Zr3N2O3 (Cmc21), -2% biaxial strain in the (100) plane by GGA-PBEsol -> lattice constant a 4.031 Å, lattice constant b 10.48 Å, lattice constant c 10.52 Å, density 5.228 g/cm³, mean distance to the nearest neighbour 2.062 Å, shortest distance from O to its first shell of neighbours 2.022 Å
tetragonal zinc indium selenide (I-4) by GGA-PBE -> lattice constant a 5.810 Å, lattice constant c 11.77 Å, density 5.105 g/cm³, mean distance to the nearest neighbour 2.542 Å, shortest distance from In to another atom 2.639 Å; vs measured: a = 5.711, c = 11.42 Å (defect chalcopyrite, 298 K), density = 5.44 g/cm³ (defect chalcopyrite)
monoclinic Bi2SbGaTe6 (Cm), -1.5% (100) biaxial strain by rev-vdW-DF2 -> lattice constant a 20.87 Å, lattice constant b 4.223 Å, lattice constant c 7.377 Å, density 7.099 g/cm³, mean distance to the nearest neighbour 2.944 Å, shortest distance from Sb to its first shell of neighbours 2.952 Å
orthorhombic MnCoNi2 (Pmm2), -1.5% (001) biaxial strain by GGA-PBEsol -> lattice constant a 3.426 Å, lattice constant b 3.443 Å, lattice constant c 10.59 Å, density 9.224 g/cm³, mean distance to the nearest neighbour 2.429 Å, shortest distance from Ni to its first shell of neighbours 2.429 Å
orthorhombic Mg4Co6O13 (Fmm2) by PBE+U -> lattice constant a 12.06 Å, lattice constant b 12.06 Å, lattice constant c 8.540 Å
tetragonal HfZrSi2O8 (I-4m2), at 5 GPa by GGA-PBEsol -> lattice constant a 6.531 Å, lattice constant c 5.933 Å, density 5.957 g/cm³, mean distance to the nearest neighbour 1.698 Å, shortest distance from Hf to its first shell of neighbours 2.090 Å, longest distance from Hf to its first shell of neighbours 2.238 Å
IrCo2 (P3m1), -1% uniaxial strain along [1-100] by GGA-PBE -> lattice constant a 2.626 Å, lattice constant c 12.31 Å, density 13.91 g/cm³, mean distance to the nearest neighbour 2.526 Å, shortest distance from Co to its first shell of neighbours 2.458 Å, longest distance from Co to its first shell of neighbours 2.653 Å
monoclinic MgHg3O4 (Pm) by GGA-PBEsol -> lattice constant a 5.852 Å, lattice constant b 3.501 Å, lattice constant c 6.239 Å, density 8.963 g/cm³, mean distance to the nearest neighbour 2.114 Å, β of the conventional cell 90.36 °
rhombohedral MgCdSn2O6 (R3), at 8 GPa by GGA-PBE -> lattice constant a 5.386 Å, lattice constant c 14.21 Å, density 6.559 g/cm³, mean distance to the nearest neighbour 2.063 Å, shortest distance from Cd to its first shell of neighbours 2.191 Å, longest distance from Cd to its first shell of neighbours 2.480 Å
hexagonal NbWB4 (P-6m2) by GGA-PBE -> lattice constant a 3.036 Å, lattice constant c 14.34 Å, density 9.287 g/cm³, mean distance to the nearest neighbour 1.950 Å
hexagonal Ru3Rh (P-6m2), -1% (0001) biaxial strain by GGA-PBE -> lattice constant a 2.695 Å, lattice constant c 8.681 Å, density 12.35 g/cm³, mean distance to the nearest neighbour 2.647 Å, shortest distance from Rh to its first shell of neighbours 2.695 Å, longest distance from Rh to its first shell of neighbours 2.710 Å
monoclinic La2Fe2AlB2 (C2/c) by GGA-PBE -> lattice constant a 16.12 Å, lattice constant b 5.936 Å, lattice constant c 10.14 Å, β of the conventional cell 112.7 °
SrSnHfZrO6 (R3m), -1.5% biaxial strain in the (0001) plane by GGA-PBE -> lattice constant a 5.802 Å, lattice constant c 14.83 Å, density 6.590 g/cm³, mean distance to the nearest neighbour 2.119 Å, shortest distance from Hf to its first shell of neighbours 1.995 Å, longest distance from Hf to its first shell of neighbours 2.187 Å
rhombohedral Zr5Al2C3 (R-3m) by GGA-PBEsol -> lattice constant a 3.303 Å, lattice constant c 51.44 Å, density 5.599 g/cm³, mean distance to the nearest neighbour 2.425 Å, shortest distance from C to its first shell of neighbours 2.240 Å, longest distance from C to its first shell of neighbours 2.367 Å
monoclinic Sc2GeHfO7 (Cm), -1% (001) biaxial strain by r2SCAN meta-GGA -> lattice constant a 6.536 Å, lattice constant b 8.701 Å, lattice constant c 5.272 Å, density 5.114 g/cm³, mean distance to the nearest neighbour 1.873 Å, shortest distance from Ge to its first shell of neighbours 1.717 Å
SrPbBiTaO6 (Amm2), Amm2 order with 100% unlike pairs by GGA-PBEsol -> lattice constant a 16.27 Å, lattice constant b 6.237 Å, lattice constant c 6.528 Å, density 7.828 g/cm³, mean distance to the nearest neighbour 2.075 Å
monoclinic GeSiN2O (Cm), uniaxially strained by -1.2% along [001] by GGA-PBEsol -> lattice constant a 5.643 Å, lattice constant b 9.129 Å, lattice constant c 4.934 Å, density 3.782 g/cm³, mean distance to the nearest neighbour 1.710 Å, shortest distance from Si to its first shell of neighbours 1.638 Å
monoclinic FeCoNi2B4 (Pm), uniaxially strained by -3.6% along [100] by GGA-PBE -> lattice constant a 3.785 Å, lattice constant b 3.027 Å, lattice constant c 5.467 Å, density 7.303 g/cm³, mean distance to the nearest neighbour 1.926 Å, shortest distance from B to its first shell of neighbours 1.786 Å
PbSb2O6 (P-31m) by r2SCAN meta-GGA -> lattice constant a 5.318 Å, lattice constant c 5.409 Å, density 6.853 g/cm³, mean distance to the nearest neighbour 2.061 Å, shortest distance from Pb to its first shell of neighbours 2.574 Å, longest distance from Pb to its first shell of neighbours 2.574 Å; vs measured: a = 5.3, c = 5.37 Å (PbSb2O6 type)
cubic LaNi12Zn (Fm-3c) by GGA-PBE -> lattice constant a 11.28 Å
orthorhombic Au3PdCu4Sn4 (Amm2), uniaxially strained by -0.75% along [100] by GGA-PBEsol -> lattice constant a 5.638 Å, lattice constant b 5.681 Å, lattice constant c 12.96 Å, density 11.41 g/cm³, mean distance to the nearest neighbour 2.654 Å, shortest distance from Sn to its first shell of neighbours 2.663 Å
FeB-type YNi (Pnma) by GGA-PBEsol -> lattice constant a 7.035 Å, lattice constant b 4.074 Å, lattice constant c 5.392 Å, density 6.345 g/cm³, mean distance to the nearest neighbour 2.658 Å, shortest distance from Y to its first shell of neighbours 2.833 Å; vs measured: a = 7.12 Å (single crystal, single-crystal rotation and Weissenberg X-ray photographs, on the paper's own axes)
hexagonal Zn5Ga (P-6m2), uniaxially strained by -1.5% along [1-100] by GGA-PBEsol -> lattice constant a 2.646 Å, lattice constant c 14.52 Å, density 7.440 g/cm³, mean distance to the nearest neighbour 2.646 Å, shortest distance from Zn to its first shell of neighbours 2.646 Å, longest distance from Zn to its first shell of neighbours 3.069 Å
HfZrNb2O8 (P2/m), -1.5% uniaxial strain along [010] by GGA-PBE -> lattice constant a 6.208 Å, lattice constant b 3.515 Å, lattice constant c 6.229 Å, density 7.543 g/cm³, mean distance to the nearest neighbour 2.171 Å, shortest distance from Nb to its first shell of neighbours 2.163 Å